Simulation summary

| formula | space group | case | theory | remark | result | measured |
|---|---|---|---|---|---|---|
| PbSi5C5Sn | P3m1 | - | GGA-PBEsol | - | average volume per atom 13.9 Å3/atom | - |
| Ta | Im3̄m | under 4.5 GPa | PET-OMat-S (machine-learned potential) | - | average volume per atom 17.8 Å3/atom | Ta (Im-3m) at ambient pressure: volume 18.01 Å³/atom (diffraction) |
| GeFe₂O₄ | Fd3̄m | - | GGA-PBE | - | average volume per atom 10.8 Å3/atom | volume 10.63 Å³/atom (diffraction) |
| AgMn₃NbO₆ | R3̄c | - | PBE+U | - | magnetic moment 0.00 μB/atom | - |
| ZrSiC₂ | P3m1 | - | PET-OMAD-S (machine-learned potential) | - | E_f -0.04 eV/atom | - |
| InGaSe₃ | R32 | - | GGA-PBEsol | - | E_f -0.43 eV/atom | - |
| ordered AlAs₀.₅Sb₀.₅ | P4̄m2 | +2% equibiaxial strain in (001) | revPBE | - | average volume per atom 27.9 Å3/atom | - |
| NbOCl₃ | P4̄2₁m | [100] axis strained uniaxially by +1.2% | r²SCAN+D3(BJ) | - | calculated energy gap 3.18 eV | - |
| MoAlGe | P3212 | +2.4% biaxial strain in the (0001) plane | SCAN | - | DOS within ~0.2 eV of EF 0.558 states/eV per atom; energy relative to the unstrained structure 18.44 meV/atom; mean in-plane stress σ∥ (positive = tensile) 7.956 GPa | - |
| Bi₂CoAlO₆ | R3 | - | GGA-PBEsol | - | average volume per atom 10.9 Å3/atom | - |
| AlGa₂Sb₃ | I4̄m2 | - | GW (G₀W₀@PBE) | - | calculated energy gap 1.07 eV | - |
| ordered PdGe₀.₂₅Si₀.₇₅ | Pm | - | MACE-MPA-0 (machine-learned potential) | - | softest optical mode frequency at q = 0 (negative if unstable) 78.57 cm⁻¹ | - |
| Hf₂GeO₆ | Immm | - | MACE-MPA-0 (machine-learned potential) | - | average volume per atom 10.3 Å3/atom | - |
| ordered PtRuGe₀.₅Si₁.₅ | Pm | - | GGA-PBEsol | - | density 10.86 g cm⁻³; average nearest-neighbor distance 2.423 angstrom; a-axis lattice constant 5.603 angstrom; lattice constant b 3.193 angstrom; length of lattice vector c 6.405 angstrom; conventional-cell β 90.20 degrees | - |
| MgGeNSb | P3m1 | - | GGA-PBE | - | E_f -0.12 eV/atom | - |
| Mg₁₀InPb | P6̄2m | - | PET-OMat-S (machine-learned potential) | - | incompressibility 34 GPa | - |
| fluorite-type NiSi₂ | - | [001] axis strained uniaxially by -1.6% | PET-OMAD-S (machine-learned potential) | without LO-TO splitting | maximum zone-center phonon frequency (no LO-TO splitting) 336 cm⁻¹ | - |
| ordered Ba₀.₅Sr₀.₅TiO₃ | R3m | -2% equibiaxial strain in (0001) | GGA-PBEsol | - | CBM effective mass 0.62 m0 | - |
| ZnPbSSe | R3m | - | PET-OMAD-S (machine-learned potential) | - | C44 27.03 GPa; Poisson's ratio (Voigt–Reuss–Hill average) 0.365; vL (polycrystal) 3.542 km/s; vt (polycrystal) 1.635 km/s; Debye temperature ΘD from the average sound velocity 197.0 K | - |
| C | Fd-3m | -1% biaxial strain in the (001) plane | LCBOP (force field) | - | average volume per atom 5.6 Å3/atom | unstrained C (Fd-3m): volume 5.67 Å³/atom (293 K, diffraction) |
| ordered Sr₀.₅Ca₀.₅ZrO₃ | Cmmm | - | GGA-PBE | - | average volume per atom 13.9 Å3/atom | - |
| rock-salt AgCl | Fm-3m | +1.6% uniaxial strain along [001] | MACE-MPA-0 (machine-learned potential) | - | energy relative to the unstrained structure 0.164 meV/atom; longitudinal stress in uniaxial tension (+) or compression (−) 0.143 GPa | - |
| InBAlN3 | P3m1 | - | HSE06@PBE | - | calculated energy gap 1.41 eV | - |
| TiW | R3̄m | - | GGA-PBEsol | - | DOS within ~0.2 eV of EF 1.461 states/eV per atom; Fermi velocity averaged over the Fermi surface 3.878 10⁵ m/s | - |
| La₂YAl₃O₉ | P3̄m1 | - | r²SCAN+D3(BJ)-ATM | - | CBM effective mass 0.53 m0 | - |
| GeBiInTe₄ | - | 2D sheet | r²SCAN | doubtful | EA 4.94 eV | - |
| ordered Zr₀.₅Hf₀.₅GeSi | C2 | [001] axis strained uniaxially by -2.25% | GGA-PBEsol | - | average volume per atom 16.5 Å3/atom | - |
| MgZn₂SSe₂ | P3m1 | - | PET-OMat-S (machine-learned potential) | - | E_f -0.94 eV/atom | - |
| ZrVN₂ | Pmmn | - | GGA-PBE | - | magnetic moment 0.28 μB/atom | - |
| ordered Mg₀.₅Zn₀.₅O | Pmc2₁ | +1.6% strain along [100], no Poisson relaxation | GGA-PBEsol | without LO-TO splitting | maximum zone-center phonon frequency (no LO-TO splitting) 535 cm⁻¹ | - |
| AuAgIn | P6₃/mmc | - | SevenNet-0 (machine-learned potential) | without LO-TO splitting | maximum zone-center phonon frequency (no LO-TO splitting) 152 cm⁻¹ | - |
| gray As | R3̄m | - | SCAN | - | average volume per atom 21.6 Å3/atom | volume 21.53 Å³/atom (diffraction) |